DFT results

hexagonal MgSiN2 (space group P-6m2, no. 187) was studied in PET-OMat-S (machine-learned potential), where its formation energy equals -0.53 eV/atom.

HfZrNiP (space group P21/m) was studied in DFT (PBE), where its formation energy equals -0.99 eV/atom.

Within MACE-MPA-0 (machine-learned potential), ZnBi2O6 (space group P42/mnm) is found to have a formation energy of -1.10 eV/atom.

KTiAsCl2 (space group P-6m2) was studied in DFT (r2SCAN) (remark: doubtful: it includes the strain energy of another functional's geometry), where its formation energy equals -1.42 eV/atom.

Within DFT (PBEsol), trigonal Pt3Ni5Si4 (space group P3m1, no. 156) is found to have a formation energy of -0.57 eV/atom.

Within DFT (PBEsol), cubic Fe13Ge3 (space group Pm-3m, no. 221) is found to have a formation energy of -0.12 eV/atom.

rock-salt YTe (space group Fm-3m) was studied in DFT (PBEsol), where its formation energy equals -1.38 eV/atom.

cubic SrSi2 was studied in DFT (PBE), where its formation energy equals -0.32 eV/atom. Experimentally, SrSi2 (I41/amd) has a formation enthalpy of -120.9 kJ/mol (298 K, Knudsen effusion mass spectrometry and weight loss).

Within MACE-MPA-0 (machine-learned potential), SrSnS2 (space group Pmm2) is found to have a formation energy of -1.28 eV/atom.

Within DFT (PBEsol), Hf3ZrO8 (space group P2/m) is found to have a formation energy of -3.60 eV/atom.

GaAlNSb (space group Pmc21) was studied in DFT (PBEsol), where its formation energy equals -0.27 eV/atom.

Within DFT (PBE), orthorhombic Er4Ni5Ge6 (space group Cmc21, no. 36) is found to have a formation energy of -0.60 eV/atom.

Within PBE+U, orthorhombic K3Mn2O4 (space group Fddd, no. 70) is found to have a formation energy of -1.77 eV/atom.

Sr2TiRuO6 (space group P4/mmm) was studied in DFT (PBEsol) (remark: doubtful: it includes the strain energy of another functional's geometry), where its formation energy equals -2.61 eV/atom.

monoclinic Zn2Hg2S2TeSe (space group Pm, no. 6) was studied in PET-OMat-S (machine-learned potential), where its formation energy equals -0.38 eV/atom.

Within PBEsol+D3, SiO2 (space group P6222) is found to have a formation energy of -2.81 eV/atom. Experiment gives SiO2 (phase not stated) a formation enthalpy of -911 kJ/mol (298 K, crystalline).

Within TPSS, TaNbC2 (space group P4/mmm) is found to have a formation energy of -0.70 eV/atom.

Within LAK, cubic Cd3Bi2 (space group Pn-3m, no. 224) (remark: doubtful: it includes the strain energy of another functional's geometry) is found to have a formation energy of 0.16 eV/atom.

monoclinic YTaO4 (space group P21/c, no. 14) was studied in DFT (r2SCAN), where its formation energy equals -3.52 eV/atom. In the lab, YTaO4 (M' monoclinic, P2/c) shows a formation enthalpy of -2067 kJ/mol, or -3.571 eV/atom (powder, 298 K, oxide melt solution calorimetry with literature oxide enthalpies).

rhombohedral ordered Al1.5Ga0.5O3 (space group R3, no. 146) was studied in DFT (r2SCAN) (remark: doubtful: it includes the strain energy of another functional's geometry), where its formation energy equals -3.04 eV/atom.

hexagonal Ta2CP (space group P63/mmc, no. 194) was studied in DFT (PBEsol), where its formation energy equals -0.85 eV/atom.

Within DFT (PBE), orthorhombic Fe7Zn5C3 (space group Pmma, no. 51) is found to have a formation energy of 0.10 eV/atom.

rhombohedral In3Ga2PSb4 (space group R3m, no. 160) was studied in PET-OMAD-S (machine-learned potential), where its formation energy equals -0.10 eV/atom.

Within DFT (LDA), tetragonal HfZrSn2O8 (space group I-4, no. 82) (remark: doubtful: it includes the strain energy of another functional's geometry) is found to have a formation energy of -2.90 eV/atom.

tetragonal AgGaO2 (space group P4/mmm, no. 123) was studied in vdW-DF-C09, where its formation energy equals -0.84 eV/atom.

Within PW91, hexagonal BaZrTe3 (space group P63/mmc, no. 194) (remark: doubtful: it includes the strain energy of another functional's geometry) is found to have a formation energy of -1.20 eV/atom.

Within DFT (PBEsol), InGa3O6 (space group R-3) (R-3 order with 50% unlike pairs) is found to have a formation energy of -1.85 eV/atom.

Within DFT (LDA), AlB3N4 (space group P-6m2) is found to have a formation energy of -0.82 eV/atom.

orthorhombic Sr3CdMn4O8 (space group Pmmm, no. 47) was studied in PBE+U, where its formation energy equals -2.15 eV/atom.

orthorhombic ordered Ge1.5Si1.5N4 (space group Imm2, no. 44) was studied in DFT (r2SCAN) (remark: doubtful: it includes the strain energy of another functional's geometry), where its formation energy equals -0.55 eV/atom.

rhombohedral MgCrO2 (space group R-3m, no. 166) was studied in DFT (LDA) (remark: not the ground state; doubtful: it includes the strain energy of another functional's geometry), where its formation energy equals -2.13 eV/atom.

monoclinic ordered WTe1.75S0.25 (space group Cm, no. 8) was studied in PET-OMat-S (machine-learned potential) (remark: doubtful: it includes the strain energy of another functional's geometry), where its formation energy equals -0.15 eV/atom.